Calculated properties

Measurements on bulk Rh2S3 (Pbcn) find a band gap of 0.8 eV (300 K, thermal activation). According to HISS, the (010) face of bowieite (rhodium sesquisulfide) (6.0 Å film) has a calculated band gap of 0.78 eV.
According to EV93, orthorhombic SnPb2STeSe (space group Cmcm) (remark: doubtful: the cells may differ in a second way, such as a distortion that only some of them made, so their differences needn't come from the stated change) has a calculated band gap of 0.60 eV.
At the PBEsol level, the (11-20) face of trigonal Nb2Ta2CN (space group P3m1) (4.7 Å film) shows a calculated band gap of 0.00 eV.
According to HISS, the (101) surface of Zr2TiZn3 (space group P4/mmm) (12.2 Å film) has a calculated band gap of 0.00 eV.
At the HSEsol level, a (110) slab of Ni2Sc3Mg2 (about 11 Å thick (on the ordered crystal's own axes)) shows a calculated band gap of 0.00 eV.
According to r2SCAN, the (100) face of tetragonal Sc2YN3 (space group P4/nmm) (6.5 Å film) has a calculated band gap of 1.26 eV.
According to LDA, InSeF (space group C2/m) has a calculated band gap of 0.72 eV.
Measurements on bulk FeSi (B20, P213) find a band gap of 0.05 eV (at low temperature, approximate). At the HISS level, the (110) surface of FeSi (space group Pm-3m) (17.4 Å film) shows a calculated band gap of 0.00 eV.
According to HSE06, MnSn4Se5 (space group I4) has a calculated band gap of 0.65 eV.
As measured, bulk InAu (phase not stated) has a band gap of 0 eV (a metal, no gap). According to HSE06, the (10-10) face of hexagonal InAu (space group P6_3/mmc) (7.4 Å film) has a calculated band gap of 0.00 eV.
According to HISS, orthorhombic Au3RhNi2Ag6 (space group Cmmm) has a calculated band gap of 0.00 eV.
At the revTPSS level, monoclinic SnPb4SSe4 (space group C2/m) shows a calculated band gap of 0.16 eV.
At the HSE12s level, monoclinic Al6PAs2Sb3 (space group Cm) shows a calculated band gap of 1.46 eV.
According to HSE06, monoclinic Ba5SeS3Te (space group Cm) has a calculated band gap of 2.73 eV.
At the HSE06 level, the (100) face of tetragonal Sc2Y2Ge2N (space group I4/mmm) (8.5 Å film) shows a calculated band gap of 0.00 eV.
According to HSE06, a (110) film of SrTcO3 (about 10 Å thick (on the ordered crystal's own axes)) has a calculated band gap of 1.65 eV.
According to HSE06, monoclinic Sc6Sb3AsSe2 (space group C2/m) has a calculated band gap of 0.00 eV.
According to HSE06, Ge2Si2C (space group Imm2) has a calculated band gap of 0.00 eV.
As measured, SrSb2O6 (P-31m) has a band gap of 5.0 eV (powder, optical). According to MS2, monoclinic strontium metaantimonate (SrSb2O6) (space group C2/m) has a calculated band gap of 2.34 eV.
In experiments on bulk GeBiSbTe4 (trigonal, R-3m), the band gap is 0.2 eV. At the LDA level, a freestanding sheet of monoclinic GeBiSbTe4 (space group C2/m) (1 layer) shows a calculated band gap of 0.84 eV.
At the HSE06 level, the (10-10) face of hexagonal Co3Ti2Ge (space group P6_3/mmc) (12.5 Å film) shows a calculated band gap of 0.00 eV.
According to PBEsol, the (11-20) face of hexagonal Cu2Ca2PAs (space group P-6m2) (4.1 Å film) has a calculated band gap of 0.85 eV.
According to PBEsol, the (110) face of tetragonal Al4Cu5 (space group I4/mmm) (11.1 Å film) has a calculated band gap of 0.00 eV.
According to r2SCAN, the (100) face of orthorhombic TiZrGe2O8 (space group Cmm2) (9.6 Å film) has a calculated band gap of 1.49 eV.